* Li4NCl in R-3m, -1% biaxial strain in the (0001) plane: PET-OMat-S (machine-learned potential) volume 12.5 Å³/atom
* rhombohedral As2 Ga2 In3 Sb3 in R3m: SevenNet-0 (machine-learned potential) bulk elastic modulus 40 GPa
* Bi2STeCl2 in P3m1: r2SCAN+D3(BJ) volume 30.6 Å³/atom
* orthorhombic F2 O1 Se1 in Pca2₁, pressure: 8 GPa: r2SCAN+D4 volume 12.4 Å³/atom [expt.: F2 O1 Se1 (Pca21) at ambient pressure: volume 16.44 Å³/atom (diffraction)]
* tetragonal As4 Be1 Cd1 Si2 in I4̄: r²SCAN E_f -0.21 eV atom⁻¹
* tetragonal Ir1 Nb7 in I4/mmm: PET-OMat-S (machine-learned potential) single-crystal elastic constant C44 39.70 GPa, Voigt-Reuss-Hill Poisson ratio ν_VRH 0.380, polycrystalline longitudinal sound velocity 5.168 km/s, polycrystalline transverse sound velocity 2.272 km/s, Debye temperature from elastic constants 293.0 K
* Hf2TaSe3Te3 in P3m1, -4.5% biaxial strain in the (0001) plane, other dimensions held: rVV10 (remark: doubtful) electronic density of states near the Fermi level (within about 0.2 eV) 0.474 states/eV per atom
* cubic Bi2 Pd1 in Pa3̄: r²SCAN volume 25.9 Å³/atom [expt.: Bi2 Pd1 (I4/mmm): volume 24.46 Å³/atom (diffraction)]
* hexagonal Au1 Br2 K1 in P6₃/mmc: PBEsol average electron effective mass 0.57 m_0
* Li2CdSiSe2STe in Cm, +0.8% biaxial strain in the (001) plane: PBEsol minimum optical phonon frequency ω_min at the Γ point (imaginary modes negative) 50.03 cm^-1, ⟨ε_∞⟩ 6.229, directionally averaged long-wavelength refractive index 2.496
* orthorhombic Cd2 Pb1 S2 Se2 in Fmm2: PBEsol (remark: doubtful: the gap is so narrow that the bands may be inverted) orientationally averaged effective hole mass (harmonic average) 0.093 m_0
* Ca4YScSe6 in C2/m: r²SCAN volume 24.4 Å³/atom
* trigonal C1 La1 N2 O2 Y1 in P3m1, pressure: 5 GPa: HISS+SOC minimum optical phonon frequency ω_min at the Γ point (imaginary modes negative) 109.1 cm^-1
* Rb2Pd3Se4 in Fmmm: PBEsol (remark: doubtful) orientationally averaged effective hole mass (harmonic average) 0.948 m_0
* tetragonal ordered Mg₀.₅Hg₀.₅S in I4̄2d: GAM orientationally averaged effective hole mass (harmonic average) 0.619 m_0
* trigonal Be1 S2 Zn1 in P3m1, uniaxial [11̄00] strain of -2%: PBEsol volume 16.5 Å³/atom